Simulation summary

## CrB-type YSi, -0.8% uniaxial strain parallel to [100]
r2SCAN results
a-axis lattice constant: 4.252 angstrom
lattice constant b: 10.58 angstrom
c lattice constant: 3.848 angstrom
density ρ: 4.489 g/cm³
average nearest-neighbor distance: 2.725 angstrom
minimum distance from Si to its nearest neighbors: 2.500 angstrom
experiment: YSi (Cmcm): a = 4.251, b = 10.526, c = 3.826 Å (on the paper's own axes); unstrained YSi (Bf, Cmcm): density = 4.5 g/cm³

## ilmenite-type ZnGeO3 (R-3)
r2SCAN results
a-axis lattice constant: 4.966 angstrom
c lattice constant: 13.85 angstrom
density ρ: 6.264 g/cm³
average nearest-neighbor distance: 1.896 angstrom
minimum distance from Zn to its nearest neighbors: 1.993 angstrom
distance from zinc to the furthest atom in its first coordination sphere: 1.993 angstrom
experiment: a = 4.957, c = 13.86 Å (ilmenite type, high-pressure phase)

## Zr2HfS2Se2Te2 (Cm), -1.2% isotropic strain within the (001) plane
r2SCAN+D3(BJ) results
a-axis lattice constant: 14.73 angstrom
lattice constant b: 3.733 angstrom
c lattice constant: 9.007 angstrom
density ρ: 5.855 g/cm³
average nearest-neighbor distance: 2.651 angstrom
minimum distance from S to its nearest neighbors: 2.498 angstrom

## Ca2Si (Fm-3m)
r2SCAN results
a-axis lattice constant: 7.168 angstrom
density ρ: 1.952 g/cm³
average nearest-neighbor distance: 3.104 angstrom
minimum distance from Ca to its nearest neighbors: 3.104 angstrom
distance from calcium to the furthest atom in its first coordination sphere: 3.104 angstrom
experiment: Ca2Si (Pnma): density = 2.12 g/cm³ (X-ray)

## ZnSiO3 (Ibam)
r2SCAN results
a-axis lattice constant: 9.362 angstrom
lattice constant b: 10.87 angstrom
c lattice constant: 5.475 angstrom
density ρ: 3.373 g/cm³
average nearest-neighbor distance: 1.683 angstrom
Zn–neighbour distance averaged over the 4 closest atoms: 1.936 angstrom
experiment: ZnSiO3 (ilmenite, R-3): density = 5.253 g/cm³ (X-ray density, powder X-ray diffraction)

## In2Cu2Co (P3m1), under 16 GPa
PBEsol results
a-axis lattice constant: 3.989 angstrom
c lattice constant: 5.166 angstrom
density ρ: 9.696 g/cm³
average nearest-neighbor distance: 2.440 angstrom
minimum distance from In to its nearest neighbors: 2.476 angstrom
distance from indium to the furthest atom in its first coordination sphere: 2.949 angstrom

## Pt5Se6Te4 (P3m1), +0.75% uniaxial strain parallel to [11-20]
r2SCAN+D3(BJ) results
a-axis lattice constant: 3.877 angstrom
c lattice constant: 25.33 angstrom
density ρ: 9.823 g/cm³
average nearest-neighbor distance: 2.584 angstrom
minimum distance from Pt to its nearest neighbors: 2.548 angstrom
distance from platinum to the furthest atom in its first coordination sphere: 2.647 angstrom

## SrBaTe2 (R3m)
r2SCAN results
a-axis lattice constant: 4.764 angstrom
c lattice constant: 24.94 angstrom
density ρ: 4.878 g/cm³
average nearest-neighbor distance: 3.402 angstrom

## AlGaSc2N4 (P4/mmm)
HSE06 results
a-axis lattice constant: 3.068 angstrom
c lattice constant: 8.709 angstrom
density ρ: 4.915 g/cm³
average nearest-neighbor distance: 2.137 angstrom
minimum distance from N to its nearest neighbors: 2.106 angstrom
distance from nitrogen to the furthest atom in its first coordination sphere: 2.248 angstrom

## Cu2ZrHf (P4mm)
r2SCAN results
a-axis lattice constant: 3.273 angstrom
c lattice constant: 6.345 angstrom
density ρ: 9.696 g/cm³
average nearest-neighbor distance: 2.693 angstrom

## In4GaAs4Sb (I-4m2), +0.75% biaxial strain in the (001) plane
r2SCAN results
a-axis lattice constant: 4.354 angstrom
c lattice constant: 30.36 angstrom
density ρ: 5.486 g/cm³
average nearest-neighbor distance: 2.631 angstrom
minimum distance from Ga to its nearest neighbors: 2.535 angstrom
distance from gallium to the furthest atom in its first coordination sphere: 2.535 angstrom

## Cu2GeS3 (Imm2)
r2SCAN results
a-axis lattice constant: 3.749 angstrom
lattice constant b: 11.10 angstrom
c lattice constant: 5.277 angstrom
density ρ: 4.475 g/cm³
average nearest-neighbor distance: 2.247 angstrom
minimum distance from Cu to its nearest neighbors: 2.273 angstrom
experiment: Cu2GeS3 (cubic, F-43m): density = 4.45 g/cm³ (experimental, not X-ray)

## Sc8Se7S5 (C2)
r2SCAN results
a-axis lattice constant: 10.56 angstrom
lattice constant b: 7.657 angstrom
c lattice constant: 12.51 angstrom
density ρ: 3.875 g/cm³
average nearest-neighbor distance: 2.609 angstrom
conventional-cell β: 114.6 degrees

## Al3PAsSb (Cm)
r2SCAN results
a-axis lattice constant: 13.53 angstrom
lattice constant b: 4.079 angstrom
c lattice constant: 5.770 angstrom
density ρ: 3.556 g/cm³
average nearest-neighbor distance: 2.439 angstrom
conventional-cell β: 115.2 degrees

## Cu2GeTe3 (Imm2), -2.25% uniaxial strain along [001]
r2SCAN results
a-axis lattice constant: 4.336 angstrom
lattice constant b: 12.72 angstrom
c lattice constant: 5.798 angstrom
density ρ: 6.048 g/cm³
average nearest-neighbor distance: 2.562 angstrom
minimum distance from Ge to its nearest neighbors: 2.613 angstrom
experiment: Cu2GeTe3 (Imm2): a = 4.212 Å (X-ray powder diffraction, on the paper's own axes); unstrained Cu2GeTe3 (tetragonal): density = 6.05 g/cm³

## La4Se3SCl4 (Pm), +1.2% isotropic strain within the (001) plane
r2SCAN results
a-axis lattice constant: 7.691 angstrom
lattice constant b: 4.400 angstrom
c lattice constant: 9.030 angstrom
density ρ: 5.251 g/cm³
average nearest-neighbor distance: 2.968 angstrom
minimum distance from Cl to its nearest neighbors: 2.892 angstrom